DFT results

| Formula | Symmetry | experiment | Theory | Atomic volume [Å^3/atom] |
|---|---|---|---|---|
| RuIrO$_{4}$ | Cmmm, No. 65 | - | SevenNet-l3i5 (machine-learned potential) | 11.0 |
| ordered In$_{0.8}$Al$_{0.2}$P | R3m, No. 160 | - | PET-OMat-S (machine-learned potential) | 25.2 |
| InKTe$_{2}$ | I4/mcm, No. 140 | volume = 33.53 Å³/atom (diffraction) | PET-OMAD-S (machine-learned potential) | 33.3 |
| PdK$_{2}$Cl$_{6}$ | Fm$\bar{3}$m, No. 225 | volume = 24.86 Å³/atom (diffraction) | GGA-PBE | 27.1 |